1. Cs<sub>4</sub>CaPu<sub>3</sub>O<sub>12</sub> in Im-3m: r2SCAN magnetization M 0.30 Bohr magnetons per atom
2. LiMgPdSn-type MnCoNiGa: r2SCAN magnetization M 1.26 Bohr magnetons per atom; vs measured: saturation moment per atom 1.117 μB (5 K, SQUID magnetometry)
3. CrSbPoO<sub>6</sub> in P-31c: r2SCAN+U magnetization M 0.00 Bohr magnetons per atom
4. ScNiP2 in P4/nmm: r2SCAN magnetization M 0.00 Bohr magnetons per atom